Q: What does hybrid DFT (HSE06) give for triclinic In$_{19}$AlSb$_{4}$As$_{16}$ (P1)?
A: The net magnetic moment is 0.00 μB/atom.

Q: What does DFT (r2SCAN) give for orthorhombic MoO$_{3}$ (molybdic anhydride) (Pmc2$_{1}$)?
A: The volume is 13.7 Å³/atom.
In experiments on MoO3 (Pnma), the volume is 12.69 Å³/atom (diffraction).

Q: What does DFT (r2SCAN) give for monoclinic Ca$_{3}$Lu$_{4}$O$_{9}$ (C2/m)?
A: The net magnetic moment is 0.00 μB/atom.

Task: estimate the DFT (r2SCAN) result for a trigonal Ba$_{13}$Au$_{14}$Bi$_{14}$(01$\bar{1}$1) slab (P$\bar{3}$).
Answer: work function 3.75 eV